First-principles data

SevenNet-0 (machine-learned potential) gives AuKC<sub>2</sub> (space group P4<sub>2</sub>/mmc, #131) a volume of 26.7 A^3/atom.

r2SCAN+SOC gives TaRu5Si4 (space group P4/mmm) (at 2 GPa) a volume of 12.9 A^3/atom.

DFT (r2SCAN) predicts that SnLiCsF<sub>6</sub> (space group P312, #149) has a volume of 18.2 A^3/atom.

DFT (r2SCAN) gives B<sub>4</sub>NAs<sub>2</sub>Sb (space group I-42m, #121) (pressure: 0.5 GPa) a volume of 12.1 A^3/atom.

PET-OMat-S (machine-learned potential) gives CoSc<sub>2</sub> (space group I4/mcm, #140) a volume of 18.7 A^3/atom. In the lab, CoSc2 (I4/mcm) shows a volume of 19.04 Å³/atom (diffraction).

LAK gives K2PbSnAs2 (space group P3m1) a volume of 33.9 A^3/atom.

DFT (r2SCAN) gives Ga<sub>3</sub>YN<sub>4</sub> (space group I-42m, #121) a volume of 12.9 A^3/atom.

hybrid DFT (HSE06) predicts that NiSe (nickel selenide) (space group P4<sub>2</sub>/mmc, #131) has a volume of 18.7 A^3/atom. When NiSe (P63/mmc) is measured, the volume is 15.51 Å³/atom (diffraction).

DFT (r2SCAN) predicts that Al<sub>3</sub>Ga<sub>3</sub>N<sub>2</sub>Sb<sub>4</sub> (space group P3m1, #156) has a volume of 22.9 A^3/atom.

DFT-PBEsol predicts that SrCaF2Br2 (space group P-1) has a volume of 25.3 A^3/atom.

r2SCAN+rVV10 predicts that M-type lutetium tantalate (space group C2/c, #15) has a volume of 11.7 A^3/atom. Measurements on LuTaO4 (P2/c) find a volume of 11.92 Å³/atom (diffraction).

DFT (LDA) predicts that Ag<sub>2</sub>CuPd<sub>3</sub>O<sub>6</sub> (space group P2/m, #10) has a volume of 12.4 A^3/atom.

EAM (force field) gives ZrAuCuAl (space group F-43m) a volume of 17.7 A^3/atom.

mBEEF predicts that AlNbO<sub>4</sub> (aluminum niobate) (space group Cmmm, #65) has a volume of 10.3 A^3/atom.

hybrid DFT (HSE06) predicts that Pd<sub>4</sub>Nb (space group I4/m, #87) (-0.5% biaxial strain parallel to (001)) has a volume of 15.1 A^3/atom.

MACE-MPA-0 (machine-learned potential) gives HfBaLi<sub>2</sub>O<sub>4</sub> (space group I-42m, #121) a volume of 14.5 A^3/atom.